| Compound | Space group | Case | Functional | Volume in PBEsol [Å³ per atom] | Formation energy in PBEsol [eV per atom] | observed |
|---|---|---|---|---|---|---|
| TiRhAs | Pnma, orthorhombic | compare: structure | PBEsol | 14.66 | -0.942 | volume 14.88 Å³/atom (diffraction) |